Simulation summary

1. TiS₂ (titanium disulphide) [P6₃mc]: HSE06+D3(BJ) volume 18 Å3/atom; vs experiment: TiS2 (C2/m): volume = 39.12 Å³/atom (diffraction)
2. Ca₂CuSi [Fm3̄m]: r²SCAN+SOC volume 22 Å3/atom